Simulation summary

compound  method  result  experiment
argutite (GeO2)  rigid-ion Morse (force field)  Hill shear modulus 164.2 GPa; E_VRH 412.4 GPa; C11 435.1 GPa; C12 184.0 GPa; C13 184.4 GPa; C33 576.7 GPa  shear modulus = 150.9 GPa (rutile, 293 K, Hill average of single-crystal elastic constants, ultrasonic pulse), Young's modulus = 378 GPa (tetragonal, isotropic average), C11 = 337.2 GPa (rutile structure, 298 K), C12 = 188.2 GPa (single crystal, ultrasonics), C13 = 187.4 GPa (rutile structure, 298 K), C33 = 599.4 GPa (rutile structure, 298 K)
cubic V3Si  TASK  computed band-gap energy 0.00 eV  band gap = 0 eV (a metal, no gap)